Calculated properties

* TaNb3P4 (space group C2), -1.5% uniaxial strain along [100]: GGA-PBEsol unit cell dimension a 4.623 Å, cell length b 11.38 Å, c 4.690 Å, ρ 7.857 g/cm3, mean nearest-neighbour distance 2.497 Å, minimum first-shell coordination distance d_min of Ta 2.496 Å
* WMoSe4 (space group P-6m2): SevenNet-l3i5 (machine-learned potential) (remark: doubtful: it includes the strain energy of another functional's geometry) formation enthalpy -0.62 eV/atom
* trigonal Cd2SeTe (space group P3m1): HSE06@PBE calculated direct band gap 0.935 eV
* hexagonal tungsten molybdenum nitride (W2Mo3N5) (space group P-6m2), (0001) biaxial strain, ε = -0.8%: PET-MAD-S 1.6 (machine-learned potential) atomic volume 10.0 Å3/atom
* InAlN2 (space group P3m1): WC calculated band gap Eg 0.87 eV [expt.: Al0.5In0.5N (alloy, wurtzite, P63mc): optical gap 2.56 eV (film, sputtered on sapphire, degenerate n-type 10^20-10^21 cm-3, Burstein-Moss shifted)]
* monoclinic Ge3SiO8 (space group C2/m), -1.6% [100] uniaxial strain: PBEsol+D3 atomic volume 9.1 Å3/atom
* rhombohedral nickel hydride (Ni2H) (space group R-3m), +1% [0001] uniaxial strain: GGA-PBE ⟨ε⊥⟩ -0.294 %
* FePt2Ni9 (space group P4/mmm), -1% uniaxial strain along [001]: GGA-PBEsol magnetic moment 0.79 Bohr magnetons per atom
* tetragonal niobium pentoxide (Nb2O5) (space group I4/mmm), at a pressure of 7.5 GPa: PET-OMat-S (machine-learned potential) atomic volume 18.6 Å3/atom [expt.: Nb2O5 (C2/c) at ambient pressure: volume 11.91 Å³/atom (diffraction)]
* rhombohedral scandium carbide (Sc4C3) (space group R-3m): PET-MAD-S 1.6 (machine-learned potential) lowest zone-center optical phonon frequency (negative if imaginary) 136.4 cm-1
* PtGe2 (space group P6/mmm): vdW-DF-cx density of states within about 0.2 eV of the Fermi energy 0.731 states/eV per atom, avg. Fermi velocity vF 5.654 10⁵ m/s
* cubic scandium indium nitride (ScIn3N4) (space group Pm-3m), (001) biaxial strain, ε = -3%: HSE calculated direct band gap 2.211 eV
* hexagonal La3AgSiS7 (space group P63), -2.25% [0001] uniaxial strain: GGA-PBEsol atomic volume 21.9 Å3/atom [expt.: unstrained La3AgSiS7 (P63): volume 22.67 Å³/atom (293 K, diffraction)]
* monoclinic Ga4P3F3 (space group C2): PET-MAD-S 1.6 (machine-learned potential) formation enthalpy -1.17 eV/atom
* bcc tungsten: GFN1-xTB (tight binding) atomic volume 17.1 Å3/atom [expt.: volume 15.85 Å³/atom (diffraction)]
* tetragonal indium aluminum phosphide (In5AlP6) (space group P-4m2), +1.2% [001] uniaxial strain: GGA-PBE atomic volume 25.5 Å3/atom